Simulation summary

According to PET-OMat-S (machine-learned potential), RbNaZnS2 in C2/c has an atomic volume of 26.2 Å³/atom. According to PET-MAD-S 1.6 (machine-learned potential), V2W3N5 in P-6m2 has an atomic volume of 9.6 Å³/atom. According to rev-vdW-DF2, KLuSe2 in P-3m1 has an atomic volume of 28.0 Å³/atom. According to PET-OMat-S (machine-learned potential), tetra-auricupride (AuCu) (+2% uniaxial strain along [110]) has an atomic volume of 14.9 Å³/atom. Experiment gives unstrained AuCu (P4/mmm) a volume of 14.39 Å³/atom (diffraction). According to PET-MAD-S 1.6 (machine-learned potential), ordered Sn2.5Si0.5N4 in Pm has an atomic volume of 15.3 Å³/atom. According to r2SCAN+D3(BJ), ScBiO3 in C2/m has an atomic volume of 14.1 Å³/atom. In experiments on ScBiO3 (C2), the volume is 13.73 Å³/atom (diffraction). At the PET-OMat-S+D3(BJ) (machine-learned potential) level, GeBiTe3 in R-3 (+4.5% uniaxial strain along [1-100]) shows an atomic volume of 32.4 Å³/atom. At the HSE06 level, Cu2CdSiS4 in I-42m shows an atomic volume of 19.4 Å³/atom. In experiments on Cu2CdSiS4 (Pmn21), the volume is 19.24 Å³/atom (diffraction). At the PBEsol level, Sr2Zn2GeSn in P-6m2 shows an atomic volume of 25.5 Å³/atom. According to PBEsol, BaIn3Bi in Fmm2 has an atomic volume of 31.9 Å³/atom. According to r2SCAN+rVV10, MoIr3 in P63/mmc has an atomic volume of 14.3 Å³/atom. In experiments on it, the volume is 14.29 Å³/atom (diffraction). According to r2SCAN, ZrAuGe2 in P4/mmm has an atomic volume of 17.9 Å³/atom. According to PET-OMAD-S (machine-learned potential), InGa2As3 in C2/m has an atomic volume of 24.8 Å³/atom. At the HSE06 level, NbTiMo2 in Imm2 shows an atomic volume of 16.1 Å³/atom. At the HSE06 level, Ruddlesden-Popper Ba2SnO4 (+0.5% uniaxial strain along [001]) shows an atomic volume of 16.4 Å³/atom. As measured, unstrained Ba2SnO4 (I4/mmm) has a volume of 16.17 Å³/atom (diffraction). According to PBEsol, Hg6S2Te3Se in P1 has an atomic volume of 30.2 Å³/atom. At the PET-OMat-S (machine-learned potential) level, NiAu2CuSn2 in Immm (at 16 GPa) shows an atomic volume of 16.1 Å³/atom. At the mBEEF level, Ga3PSb2 in P3m1 (at 0.5 GPa) (remark: doubtful: the cell may not be fully relaxed) shows an atomic volume of 25.6 Å³/atom. At the PET-MAD-S 1.6 (machine-learned potential) level, InGa2P2As in I-4m2 (at 1 GPa) shows an atomic volume of 22.6 Å³/atom. According to AM05, PbCl2 in P21/m (+1.5% biaxial strain in the (100) plane) has an atomic volume of 29.9 Å³/atom. Experiment gives unstrained PbCl2 (Pnma) a volume of 25.91 Å³/atom (diffraction). According to PET-OMat-S (machine-learned potential), Ag2InSnSb2 in R3m has an atomic volume of 26.5 Å³/atom. At the PET-OMat-S (machine-learned potential) level, TaNi2As2 in P-3m1 shows an atomic volume of 15.5 Å³/atom. According to PBEsol+D3, Ba3Sb2O8 in R-3m has an atomic volume of 16.9 Å³/atom. According to r2SCAN-L, Ti2TaIr in P42/mmc has an atomic volume of 16.2 Å³/atom. According to PET-MAD-S 1.6 (machine-learned potential), In4NP2As in R3m (at 6 GPa) has an atomic volume of 22.0 Å³/atom. According to r2SCAN, Rb2PdCl2FBr in Amm2 has an atomic volume of 29.9 Å³/atom. According to r2SCAN, PtPd2In3 in P4/mmm has an atomic volume of 17.5 Å³/atom. At the SCAN level, ZrVB4 in P6/mmm (2 + 2 superlattice) shows an atomic volume of 8.9 Å³/atom. According to SOGGA, ordered Sr0.75Ca1.25As in C2 has an atomic volume of 28.3 Å³/atom. According to LAK, Rb2Pt in Fm-3m has an atomic volume of 42.5 Å³/atom. According to LDA, InGaAlAs3 in C2221 has an atomic volume of 23.9 Å³/atom. At the LDA level, Ba2ZnSi in R3m shows an atomic volume of 32.9 Å³/atom.